Calculated properties

Within MACE-MPA-0+D3(BJ) (machine-learned potential), TiSiC2 in P3m1 (+2% biaxial strain in the (0001) plane) is found to have a V/N of 11.9 Å³ per atom.
monoclinic ZrHfSi<sub>3</sub>Ge in Cm, no. 8 was studied in DFT-r2SCAN, where its V/N equals 16.8 Å³ per atom.
Within RPBE+U, γ-CuI in F-43m is found to have a V/N of 30.4 Å³ per atom. When it is measured, the volume is 27.74 Å³/atom (diffraction).
Within PBE+D3(BJ), CsCl-type CsBr in Pm-3m is found to have a V/N of 39.9 Å³ per atom.